Computed values

formula	space group	system	theory	remark	result	measured
CB4Cl6O	R3m	-	evGW0@PBEsol	-	theoretical electronic band gap 7.32 eV	-
sodium disulfide	Cmce	-	WC	-	theoretical direct gap Eg,dir 1.759 eV	-
tetragonal strontium zirconium oxide	-	at p = 6 GPa	GLLB-SC	doubtful	hole conductivity effective mass (directional harmonic mean) 3.105 m_0	-
Al₄Ga₂P₃As₃	Pm	ε_biax = -1.5% in the (001) plane, all other strains zero	DFT-PBEsol	-	theoretical electronic band gap 1.04 eV	-
PtCoFeMn	I4̄m2	lattice parameters set to MnFeCoNi values	TM	-	net magnetization 0.95 μB per atom	-
GaRhLi₂	F4̄3m	-2.4% (001) biaxial strain	MACE-MPA-0 (machine-learned potential)	-	E_strained − E_unstrained 4.084 meV/atom; mean biaxial stress (tension positive) -1.909 GPa	-
NiPt₂Fe₃	C2/m	at p = 3 GPa	DFT-PBEsol	-	N(E) within ~0.2 eV of EF 0.695 states/eV per atom; spin polarisation in the vicinity of the Fermi level -45.20 %; highest spin moment of any atom 2.798 μB	-
NaScBi2O6	R3	-	SevenNet-0 (machine-learned potential)	-	volume per atom 14.5 A^3/atom	-
epsilon-Ti2N	P42/mnm	-4.5% uniaxial strain along [001], other dimensions held	DFT-r2SCAN	-	theoretical electronic band gap 0.00 eV	-
AlCr₂ZrC₂	P6₃/mmc	-	DFT-PBEsol	-	N(E) within ~0.4 eV of EF 0.682 states/eV per atom; spin polarisation in the vicinity of the Fermi level 27.23 %; GH 110.6 GPa; E_Hill 270.6 GPa; stiffness matrix element C11 298.6 GPa; stiffness matrix element C12 72.62 GPa	-
HgCd₃SeS₃	P1	-	DFT-r2SCAN	-	E_f -0.63 eV atom⁻¹	-
PbPtU	P6̄2m	-	BLYP+SOC	-	N(E) within ~0.2 eV of EF 1.776 states/eV per atom; highest spin moment of any atom 2.095 μB; maximum magnitude of the site-projected orbital moment 2.608 μB	-
InNa₂H₅	P4/mmm	-	DFT-PBEsol	without LO-TO splitting	highest Γ-point phonon frequency 1717 cm-1	-
TiMoCo3Al3	P-4m2	-	DFT-PBEsol	-	E_f -0.29 eV atom⁻¹	-
Ni₃Nb₄	P6/mmm	-	PET-OMat-S (machine-learned potential)	-	volume per atom 15.0 A^3/atom	-
PbGe₃Si₁₄C₂	Pm	-2% (100) biaxial strain	DFT-r2SCAN	-	lattice parameter along the a axis 6.672 Å; lattice parameter b 3.720 Å; unit cell dimension c 15.40 Å; theoretical density 3.695 g/cm^3; mean distance to the closest neighbouring atom 2.221 Å; shortest Ge–neighbor distance in the first coordination shell 2.218 Å	-
Ti3NbAl8	Cm	-1% uniaxial strain along [010]	DFT-PBEsol	-	theoretical electronic band gap 0.00 eV	-
Zn7CuO8	P4/mmm	+2% biaxial strain in the (110) plane, other dimensions held	SevenNet-l3i5 (machine-learned potential)	-	E_strained − E_unstrained 9.301 meV/atom; mean biaxial stress (tension positive) 7.174 GPa	-
Mo₂TiZrSi₂	Pmn2₁	-	DFT-PBEsol	without LO-TO splitting	highest Γ-point phonon frequency 445 cm-1	-
RhTi₂	I4/mmm	+3% strain applied along the [001] axis	DFT-HSE06	-	theoretical electronic band gap 0.00 eV	unstrained RhTi2 (phase not stated): band gap = 0 eV (a metal, no gap)
Al₂CoTeO₈	Cmmm	-	HSEsol	-	highest spin moment of any atom 0.770 μB	-
Pb5Se3Te2	R-3m	-	MACE-MPA-0 (machine-learned potential)	-	E_f -0.51 eV atom⁻¹	-
SnAs4Se7	P-3m1	-	rev-vdW-DF2	doubtful: the gap is so narrow that the bands may be crossed or inverted	theoretical direct gap Eg,dir 0.130 eV	-
diarsenic trioxide	P6₃mc	at p = 12 GPa	DFT-r2SCAN	-	median ħω of optical transitions 5.697 eV	-
Zn₃MgO₄	Pmc2₁	[010]–[001] shear strain: +1.5%	r2SCAN+D4	-	hole conductivity effective mass (directional harmonic mean) 0.881 m_0; E_strained − E_unstrained 0.366 meV/atom; shear stress τ 0.653 GPa	-
NiCo₃Fe₁₂	Pm3̄m	-	DFT-PBEsol	-	theoretical electronic band gap 0.00 eV	-
Zn₃Sn₂Se₃Te₂	R3̄m	-	DFT-PBEsol	-	volume per atom 23.1 A^3/atom	-
Bi₂UO₆	P3̄m1	+1.5% (0001) biaxial strain	DFT-HSE06	-	theoretical electronic band gap 2.71 eV	-
B2 RuTi	Pm3̄m	-	HSEsol	-	volume per atom 13.9 A^3/atom	volume = 14.47 Å³/atom (diffraction)
ScK₃H₂F₄	C2/m	-	PET-MAD-S 1.6 (machine-learned potential)	-	volume per atom 17.5 A^3/atom	-
C₆H₆BIO₂	P1̄	at p = 0.5 GPa	rVV10	-	volume per atom 11.2 A^3/atom	C6H6BIO2 (P-1) at ambient pressure: volume = 12.37 Å³/atom (193 K, diffraction)
BaSrRh2O6	P3m1	+3.6% biaxial strain in the (0001) plane, other dimensions held	DFT-PBEsol	-	N(E) within ~0.2 eV of EF 0.606 states/eV per atom; E_strained − E_unstrained 14.84 meV/atom; mean biaxial stress (tension positive) 4.586 GPa	-